DFT results

[r2SCAN+D3(BJ)] orthorhombic HgSe (Pnma), (100) in-plane biaxial strain of -1.5%: theoretical Eg^dir = 0.349 eV [experimental value: unstrained HgSe (F-43m): band gap = 0.0 eV (zero-gap material)]
[WC] tetragonal V4IrAu (P4/mmm): average DOS within approximately ±0.2 eV of the Fermi level = 1.554 states/eV per atom
[PBEsol] BeCdSn2As4 (I-4): elastic constant C44 = 40.90 GPa, isotropic Poisson ratio (VRH) = 0.279, longitudinal acoustic velocity (polycrystalline average) = 4.298 km s⁻¹, polycrystalline shear wave velocity = 2.378 km s⁻¹, Debye temperature (elastic) = 270.7 K
[PBEsol] tetragonal Mo2Ga (I4/mmm): atomic volume = 15.0 Å³ per atom
[PET-OMat-S (machine-learned potential)] tetragonal Zn2GeO4 (I-42d): mean phonon thermal conductivity κph at a temperature of 300 K = 9.154 W m⁻¹ K⁻¹, κph(300 K) perpendicular to the c axis = 8.839 W m⁻¹ K⁻¹, c-axis κ_lat at 300 K = 9.783 W m⁻¹ K⁻¹, directionally averaged lattice thermal conductivity at 300 K without isotope scattering = 9.369 W m⁻¹ K⁻¹
[AM05] CaAl2Te4 (I422): theoretical bandgap energy = 1.35 eV
[HSEsol] rhombohedral Ni3C, uniaxial [11-20] strain of +1%: atomic volume = 9.3 Å³ per atom
[r2SCAN] rhombohedral CuMoF6 (R-3) (remark: without LO-TO splitting): maximum zone-center phonon frequency (no LO-TO splitting) = 563 1/cm
[PBEsol] tetragonal CdHgTe2 (P-4m2): lowest zone-center optical phonon frequency (negative if imaginary) = 24.88 1/cm, mean phonon thermal conductivity κph at a temperature of 300 K = 1.947 W m⁻¹ K⁻¹, κph(300 K) perpendicular to the c axis = 1.974 W m⁻¹ K⁻¹, directionally averaged lattice thermal conductivity at 300 K without isotope scattering = 1.956 W m⁻¹ K⁻¹
[HSE06+BSE] α-BeO, under uniaxial strain of -2.25% in the [0001] direction, other dimensions fixed: lowest direct exciton binding energy = 0.671 eV, lowest optically allowed excitonic transition energy = 9.028 eV, index of refraction n at a wavelength of 589 nm accounting for electron-hole attraction = 1.789 [experimental value: unstrained BeO (hexagonal, P63mc): refractive index = 1.72 (at 589 nm); unstrained BeO (wurtzite, P63mc): exciton binding energy = 175 meV]
[r2SCAN] L12 Ni3Co (Pm-3m), (001) plane strained biaxially by +2.4%, remaining dimensions unchanged (remark: doubtful: the cells may be in different spin or electronic states, so their differences needn't come from the stated change): total magnetic moment per atom = 1.07 μB per atom [experimental value: unstrained Co0.25Ni0.75 (alloy, Fm-3m): saturation moment per atom = 0.89 μB]
[PBEsol] C (Fd-3m): mean phonon thermal conductivity κph at a temperature of 300 K = 2324 W m⁻¹ K⁻¹, directionally averaged lattice thermal conductivity at 300 K without isotope scattering = 3219 W m⁻¹ K⁻¹ [experimental value: thermal conductivity = 2000 W/(m K) (diamond)]
[r2SCAN] zinc-blende BP (F-43m) (remark: without LO-TO splitting): maximum zone-center phonon frequency (no LO-TO splitting) = 820 1/cm [experimental value: highest zone-centre phonon = 794 cm⁻¹ (zinc blende, 300 K, Raman scattering)]
[HSE06] In4P3Sb (I-42m): theoretical bandgap energy = 0.89 eV
[PBEsol] orthorhombic Pd3Cu5 (Cmmm), uniaxial [001] strain of +2.4%: average DOS within approximately ±0.2 eV of the Fermi level = 0.432 states/eV per atom, elastic strain energy = 1.632 meV/atom, σ_uniaxial (tensile > 0) = 1.741 GPa
[SevenNet-0+D3(BJ) (machine-learned potential)] alpha-nitrogen (N), P = 3 GPa (remark: without LO-TO splitting): maximum zone-center phonon frequency (no LO-TO splitting) = 2460 1/cm [experimental value: N2 (Pa-3) at ambient pressure: highest zone-centre phonon = 2328 cm⁻¹ (Raman)]
[HSE06] tetragonal AgCu2I4 (P-42m), (001) in-plane biaxial strain of +1.2%: theoretical bandgap energy = 0.00 eV
[PET-OMat-S (machine-learned potential)] monoclinic Ga3PAsSb (Cm): Debye temperature (elastic) = 314.5 K
[r2SCAN] orthorhombic ScCoIr2B2 (Cccm), (010) in-plane biaxial strain of +1%: average DOS within approximately ±0.4 eV of the Fermi level = 0.409 states/eV per atom, elastic strain energy = 3.346 meV/atom, half-trace of the in-plane stress tensor (compression negative) = 4.429 GPa
[r2SCAN+rVV10] Nb2CrMn (Fm-3m): average DOS within approximately ±0.2 eV of the Fermi level = 0.822 states/eV per atom
[HSE06+D3(BJ)] rhombohedral Ti3S3Se2Te (R3), P = 2 GPa: average DOS within approximately ±0.2 eV of the Fermi level = 0.158 states/eV per atom
[HSE06] tetragonal CaPdAlSi2 (I-4m2): bulk modulus = 100 GPa
[PET-OMAD-S+D3(BJ) (machine-learned potential)] monoclinic SbOCl2Br (C2/m): bulk modulus = 24 GPa
[r2SCAN] chalcopyrite AgAlTe2: atomic volume = 30.7 Å³ per atom [experimental value: volume = 29.31 Å³/atom (diffraction)]
[HSE06] monoclinic PtAu2 (C2/m), uniaxial [100] strain of -1.2% (remark: doubtful): elastic strain energy = 0.296 meV/atom
[DD-r2SCANH+SOC] orthorhombic K2Ag2TiSe4 (C222): theoretical bandgap energy = 2.63 eV
[PBEsol] monoclinic VNO (P21/c): hole effective mass (harmonic mean over directions) = 0.740 m₀, Voigt–Reuss–Hill shear modulus = 118.0 GPa, Young's modulus (Voigt–Reuss–Hill average) = 306.9 GPa, isotropic Poisson ratio (VRH) = 0.300, longitudinal acoustic velocity (polycrystalline average) = 9.000 km s⁻¹
[r2SCAN+D3(BJ)-ATM] tetragonal Ba3Sc2Cu2O5S2 (I4/mmm), under uniaxial strain of -2.25% in the [001] direction, other dimensions fixed: static relative permittivity = 19.8
[r2SCAN] Cu (Fm-3m): lattice parameter a = 3.577 Å, density ρ = 9.219 g/cm^3, average nearest-neighbor distance ⟨dNN⟩ = 2.530 Å, smallest first-neighbour distance of copper = 2.530 Å, distance from Cu to its farthest first-shell neighbor = 2.530 Å [experimental value: a = 3.615 Å (polycrystal, electropolished, commercial-purity copper M1, X-ray diffraction), density = 8.9 g/cm³ (fcc)]
[EAM (force field)] tetragonal Au4Pd3 (I4/mmm): Voigt–Reuss–Hill shear modulus = 35.71 GPa, Young's modulus (Voigt–Reuss–Hill average) = 100.4 GPa, elastic constant C11 = 234.0 GPa, elastic constant C12 = 130.6 GPa, elastic constant C13 = 164.9 GPa, elastic constant C33 = 203.6 GPa
[r2SCANh+SOC] orthorhombic LiGeNO (Pmmn): theoretical Eg^dir = 3.440 eV
[vdW-DF3-opt1] monoclinic InGaSb2Se2Te4 (Pm): average DOS within approximately ±0.4 eV of the Fermi level = 0.297 states/eV per atom